Calculated properties

Formula	Symmetry	System	Functional	Remark	Result	experimental value
Pb2S5SnZn2	R3m	-	TASK	-	hole effective mass (harmonic mean over directions) 0.351 m_0	-
VW	Cmmm	-	r²SCAN	-	volume per atom 14.6 Å³ per atom	-
ZnInGe	P4/nmm	-	r²SCAN	doubtful	density of states N(E) averaged over approximately E_F ± 0.2 eV 0.338 states/eV per atom	-
ordered Sr0.25Ca0.75O	Pm-3m	+3% biaxial strain in the (001) plane	r²SCAN	-	strain energy per atom 17.73 meV/atom; mean in-plane normal stress in the tension-positive convention 5.953 GPa	-
HfSe6TiZr	P312	-	HSE06+D3(BJ)	without LO-TO splitting	highest-frequency Γ mode without LO–TO splitting 284 cm-1	-
LiN3	C2/m	-	PBEsol	-	theoretical band gap 3.66 eV	-
AlIr	P4/mmm	-	HSE06	doubtful: it includes the strain energy of another functional's geometry	heat of formation -1.16 eV per atom	AlIr (Pm-3m): formation enthalpy = -185 kJ/mol (give or take 0.018, by direct synthesis calorimetry)
Hf2RhTi	P4/mmm	-	r²SCAN	-	density of states N(E) averaged over approximately E_F ± 0.2 eV 1.179 states/eV per atom; average band velocity magnitude at E_F 2.743 10⁵ m/s	-
ZrW2Si2	P4/mbm	on the lattice of ZrTa2Si2	HSE06	-	density of states N(E) averaged over approximately E_F ± 0.2 eV 0.462 states/eV per atom	-
Ag2Se (silver(I) selenide)	Cmcm	-	PBEsol	-	volume per atom 21.6 Å³ per atom	Ag2Se (P212121): volume = 19.86 Å³/atom (290 K, diffraction)
BaMg2O8P2	P-3	-	PBEsol	-	theoretical band gap 4.91 eV	-
SrZnHgAl2	Cmcm	-	AM05	-	volume per atom 21.5 Å³ per atom	-
Pb6SSe5	C2/m	-	HSE06	-	heat of formation -0.60 eV per atom	-
Hg3Se2Te	P3m1	on the lattice of Cd3Se2Te	Stillinger-Weber (force field)	-	lowest zone-centre optic mode frequency (negative when imaginary) 20.09 cm-1	-
Cr3Nb	Immm	-	PBEsol	-	transverse acoustic velocity v_T in polycrystalline form 3.425 km s⁻¹; θ_D from elastic constants 488.7 K	-
PtSiTi	F-43m	-	LAK	-	heat of formation -1.01 eV per atom	-
MgPdCuGa	F-43m	on the lattice of MgPdCuSi	PBEsol	-	density of states N(E) averaged over approximately E_F ± 0.2 eV 0.289 states/eV per atom; average band velocity magnitude at E_F 11.04 10⁵ m/s	-
GaAl2B2N5	Imm2	at 8 GPa	PET-OMAD-S (machine-learned potential)	-	mean κ_lat (T = 300 K) 67.10 W/m-K; mean phonon thermal conductivity κ_ph at 300 K, excluding phonon-isotope scattering 70.55 W/m-K	-
AgHgSr2	Amm2	-	PET-OMAD-S (machine-learned potential)	-	G_Hill 13.02 GPa; modulus of elasticity (Hill average) 33.87 GPa; ν_H 0.300; polycrystalline longitudinal sound velocity 2.670 km s⁻¹; transverse acoustic velocity v_T in polycrystalline form 1.427 km s⁻¹; θ_D from elastic constants 150.4 K	-
NbO4Ti	I-4m2	-1% uniaxial strain along [001]	PBEsol	-	volume per atom 12.1 Å³ per atom	-
CuV3	Cmmm	at 10 GPa	PET-OMat-S (machine-learned potential)	-	volume per atom 12.3 Å³ per atom	-
Al2Ni3PdZr2	P3m1	-	HSE06	-	theoretical band gap 0.00 eV	-
Sr2IrAgC	P4/mmm	-	r²SCAN	-	density of states N(E) averaged over approximately E_F ± 0.2 eV 0.335 states/eV per atom; polarization-averaged intraband plasma energy 4.248 eV; free-carrier plasma energy in the ab plane 2.104 eV; ω_p ∥ c 6.729 eV; direction-averaged resistivity scaling figure of merit (ρ_0λ) 20.03 10⁻¹⁶ Ω m²; resistivity–mean free path product in the basal plane 71.03 10⁻¹⁶ Ω m²	-
NaSTl	P3m1	-	PET-OMat-S (machine-learned potential)	-	volume per atom 29.0 Å³ per atom	-
HfNbV2C4	Pmm2	-	PET-OMAD-S (machine-learned potential)	without LO-TO splitting	highest-frequency Γ mode without LO–TO splitting 699 cm-1	-
Ga2Zr	P6/mmm	+4.5% shear strain between [0001] and [11-20]	PBEsol	without LO-TO splitting	highest-frequency Γ mode without LO–TO splitting 300 cm-1	-
Co2NiTa	P4/mmm	-	PBEsol	-	bulk elastic modulus 261 GPa	-
B2BaS5Sr	P1	-	TASK	-	hole effective mass (harmonic mean over directions) 1.213 m_0	-
CdPb3Se4	C2/m	-2.25% biaxial strain in the (010) plane, other dimensions held	HSE12	doubtful: the k-points may have missed a band edge, or a crossing of bands	theoretical band gap 1.30 eV	-
AgCl6NaSn2	R3	-	HSE06	-	theoretical minimum direct band gap 4.464 eV	-
GeSb2Te4	R3m	+2.25% shear strain between [1-100] and [0001]	r²SCAN+rVV10	-	lowest zone-centre optic mode frequency (negative when imaginary) 34.97 cm-1	-
CuMg3Pt2	Cmmm	-	mBEEF	-	volume per atom 15.1 Å³ per atom	-